DFT results

We ran PBE on K2BiIO6 (Fm-3m) and found that its net moment is 0.00 μB/atom.

We ran rev-vdW-DF2 on ErSI (Pmmn) (remark: 4f moments left out) and found that its net moment is 0.00 μB/atom.

We ran r²SCAN on TlYI4 (P4/mmm) and found that its net moment is 0.00 μB/atom.

We ran HSE06 on Ra3SnO4(O2) (Cmmm) and found that its net moment is 0.00 μB/atom.

We ran r²SCAN on KAu2H7 (C2) and found that its net moment is 0.00 μB/atom.

When Fe2SiO5 (I41/amd) is calculated with r2SCAN+U, the net moment is 0.00 μB/atom.

When Cs2AlH2(BH4) (Cmcm) is calculated with r²SCAN, the net moment is 0.00 μB/atom.

We ran r²SCAN on BaFeSi (P21/m) and found that its net moment is 0.00 μB/atom.

When KPrBi6 (Fm-3m) is calculated with r²SCAN (remark: 4f moments left out), the net moment is 0.00 μB/atom.

When Na2TiO3 (Cmcm) is calculated with r²SCAN, the net moment is 0.00 μB/atom.

We ran r²SCAN on Ta2RhIrSn2 (I-42d) and found that its net moment is 0.00 μB/atom.

When TiBeC (P-6m2) is calculated with r²SCAN, the net moment is 0.00 μB/atom.

When ZrO2 (I4/mmm) is calculated with PBE, the net moment is 0.00 μB/atom.

We ran r²SCAN on Li3AuO3 (P42/mnm) and found that its net moment is 0.00 μB/atom.

When LaBiO2Cl2 (Pmma) is calculated with r2SCANh, the net moment is 0.00 μB/atom.

We ran r²SCAN on LiTi2IrSn2 (I-42d) and found that its net moment is 0.00 μB/atom.

We ran PBE on NdTaN2 (P63/mmc) (remark: 4f moments left out) and found that its net moment is 0.00 μB/atom.

When AlMoF6 (C2/m) is calculated with r2SCAN+U, the net moment is 0.00 μB/atom.

When OsIrZn2 (P63/mmc) is calculated with r²SCAN, the net moment is 0.00 μB/atom.

We ran r²SCAN on K4MnO3I2 (C2/m) and found that its net moment is 0.00 μB/atom.

We ran r²SCAN on Y2Co9Ni6Cu2 (R-3m) and found that its net moment is 0.94 μB/atom.

When Li2Mn3AlO8 (C2/m) is calculated with r2SCAN+U (remark: the magnetic order is undecided), the net moment is 0.00 μB/atom.

When TmCuGe (P63mc) is calculated with r²SCAN (remark: 4f moments left out), the net moment is 0.00 μB/atom.

We ran r2SCAN+rVV10 on As2S (Pmmn) and found that its net moment is 0.00 μB/atom.

We ran r2SCAN+rVV10 on Rb2S (Pnma) and found that its net moment is 0.00 μB/atom.

When Cs4Pu3O12 (Immm) is calculated with r²SCAN, the net moment is 0.00 μB/atom.

When CuCo2S3 (Imm2) is calculated with r²SCAN, the net moment is 0.00 μB/atom.

We ran r²SCAN on perovskite SrFeO3 and found that its net moment is 0.78 μB/atom. Experimentally, SrFeO3 (Pm-3m) has a saturation moment per atom of 0.7 μB (in a saturating field, 4 K, pulsed-field magnetization along [111]).

We ran r²SCAN on Li2BeP4O12 (P-421c) and found that its net moment is 0.00 μB/atom.

We ran r2SCAN+U on LiBeCr4O8 (F-43m) (remark: the magnetic order is undecided) and found that its net moment is 0.36 μB/atom.

We ran optB86b-vdW on PNH3I3 (Cm) and found that its net moment is 0.00 μB/atom.

When Mn2OF2 (I-42d) is calculated with r2SCAN+U, the net moment is 0.00 μB/atom.